Simulation summary

## monoclinic HfTi5N6 in P2/m, monoclinic, -1.2% equibiaxial strain in (001)
GFN1-xTB (tight binding) results
strain-induced change in total energy: 3.020 meV/atom
mean biaxial stress (tension positive): -5.018 GPa

## tetragonal Mg2PbBiBr3 in P4/mmm, tetragonal
PBE results
V/N: 32.3 Å³/atom

## monoclinic AuAlCl4 in C2/m, monoclinic, at 4 GPa
CHGNet 0.3.0+D3(BJ) (machine-learned potential) results
V/N: 20.3 Å³/atom

## CoNiCuSn in P21/m, -0.75% uniaxial strain along [001]
PBE results
electronic density of states near the Fermi level (within about 0.2 eV): 0.969 states/eV per atom
spin polarisation near the Fermi level: -49.29 %
max. atomic spin moment m_s: 1.212 μ_B
strain-induced change in total energy: 0.350 meV/atom
σ (uniaxial, tension positive): -1.081 GPa

## trigonal Hf4S7Se in P3m1, trigonal, -2.25% biaxial strain parallel to (0001), zero out-of-plane strain
HSE06@PBE results
calculated band gap: 1.31 eV

## Lu2Bi2AsCl in P3m1
PBE+D3(BJ) results
V/N: 27.5 Å³/atom

## monoclinic ScGaAl2N4 in Pm, monoclinic
PW91 results
V/N: 12.0 Å³/atom

## Ni2In3 in P-3m1, +0.5% biaxial strain in the (11-20) plane
MACE-MPA-0 (machine-learned potential) results
strain-induced change in total energy: 0.462 meV/atom
mean biaxial stress (tension positive): 0.803 GPa

## orthorhombic WMoO5 in Amm2, orthorhombic
PBEsol results
D_calc: 6.519 g cm⁻³
⟨d_NN⟩: 1.897 Å
unit-cell parameter a: 3.786 Å
b-axis length: 3.728 Å
mean W-site bond distance (CN = 5): 1.906 Å

## monoclinic TiVCo2Si2 in P2_1/m, monoclinic, +2% biaxial strain parallel to (001), zero out-of-plane strain
PBE results
remark: doubtful: the average over energy may be far from the value at the Fermi level itself, and can even change the other way
electronic density of states near the Fermi level (within about 0.4 eV): 0.758 states/eV per atom

## orthorhombic AgGaSeS in I2_12_12_1, orthorhombic, -2% equibiaxial strain in (001)
r²SCAN results
direction-averaged hole mass m_h (harmonic mean): 0.414 m_0
strain-induced change in total energy: 3.570 meV/atom
mean biaxial stress (tension positive): -1.211 GPa

## HgMgS2 in P3m1, +2% uniaxial strain along [0001], other dimensions held
PBE results
remark: doubtful
mean electronic dielectric constant ε_∞: 6.667
polarization-averaged long-wavelength refractive index: 2.582

## TiHfCN in R3m, +1.5% uniaxial strain along [0001]
PBE results
electronic density of states near the Fermi level (within about 0.2 eV): 0.314 states/eV per atom
mean Fermi speed: 6.414 10⁵ m/s
strain-induced change in total energy: 3.315 meV/atom
σ (uniaxial, tension positive): 6.360 GPa

## monoclinic WMo3S6Se2 in Cm, monoclinic, at 6 GPa
HSE06@PBE results
calculated band gap: 1.01 eV

## PbBi2Te4, sheet
LDA results
minimum optical phonon frequency ω_min at the Γ point (imaginary modes negative): 28.48 cm^-1

## tetragonal MgCdO2 in P4/nmm, tetragonal
GW (G0W0 from PBEsol) results
calculated min. direct gap: 2.544 eV

## monoclinic Mn3NiF8 in P2/m, monoclinic
AM05 results
max. atomic spin moment m_s: 4.553 μ_B

## tetragonal Sc2AgCuCl8 in P-4, tetragonal
PBEsol results
unit-cell parameter a: 5.572 Å
lattice constant c: 10.60 Å
D_calc: 2.751 g cm⁻³
⟨d_NN⟩: 2.328 Å

## rhombohedral NaNbN2 in R-3m, rhombohedral, +2% equibiaxial strain in (0001)
r²SCAN results
conduction-band effective mass: 0.70 m_0

## GeSb2Se4 in R-3m, +1.12% shear strain between [11-20] and [0001]
PBEsol results
⟨d_NN⟩: 2.748 Å
distance from antimony to the closest atom in its first coordination shell: 2.798 Å
maximum first-shell Sb–neighbour separation r_max: 2.812 Å

## trigonal HfSi3C2Ge2 in P3m1, trigonal
PBE results
D_calc: 5.987 g cm⁻³
⟨d_NN⟩: 2.144 Å
unit-cell parameter a: 3.130 Å
lattice constant c: 14.12 Å
mean Hf-site bond distance (CN = 10): 3.004 Å

## ScIn3O6 in R3
PBEsol results
conduction-band effective mass: 0.27 m_0

## HfPtS4 in P2/m, +0.8% biaxial strain in the (100) plane
PET-OMat-S+D3(BJ) (machine-learned potential) results
strain-induced change in total energy: 1.264 meV/atom
mean biaxial stress (tension positive): 1.187 GPa

## orthorhombic Au2AgGe in Amm2, orthorhombic
r²SCAN results
electronic density of states near the Fermi level (within about 0.2 eV): 0.331 states/eV per atom

## orthorhombic NbMo3S8 in Pmm2, orthorhombic, +3% uniaxial deformation along [001]
GFN1-xTB (tight binding) results
remark: doubtful: it relaxed to a cell whose proportions differ from the given one's by over 8%
electronic density of states near the Fermi level (within about 0.4 eV): 0.317 states/eV per atom
strain-induced change in total energy: 6.085 meV/atom
σ (uniaxial, tension positive): 3.548 GPa

## hexagonal Ag2Hg in P6/mmm, hexagonal
PBE results
single-crystal elastic constant C33: 140.8 GPa
single-crystal elastic constant C44: 2.52 GPa
Poisson's ratio from the Hill-averaged bulk and shear moduli: 0.433

## LiAgCl2 in R-3m
PBE+D3 results
remark: doubtful
direction-averaged hole mass m_h (harmonic mean): 2.248 m_0

## TiSiO4 in Pmma
MACE-MPA-0 (machine-learned potential) results
minimum optical phonon frequency ω_min at the Γ point (imaginary modes negative): -104.0 cm^-1

## monoclinic HfO2 in P21/c
PBEsol results
incompressibility: 196 GPa
expt.: bulk modulus 195 GPa (X-ray diffraction under pressure)

## tetragonal GaAlP2 in P-4m2, tetragonal
PET-OMat-S (machine-learned potential) results
V/N: 20.9 Å³/atom

## hexagonal Mo3ReS8 in P-6m2, hexagonal
optB88-vdW results
calculated band gap: 0.00 eV

## GaAl2N3 in P3m1, +0.75% biaxial strain in the (10-10) plane
GW (G0W0 from PBE) results
calculated band gap: 4.13 eV
expt.: GaAl2N3 (alloy, P63mc): band gap 4.87 eV (film, optical transmittance and reflectance)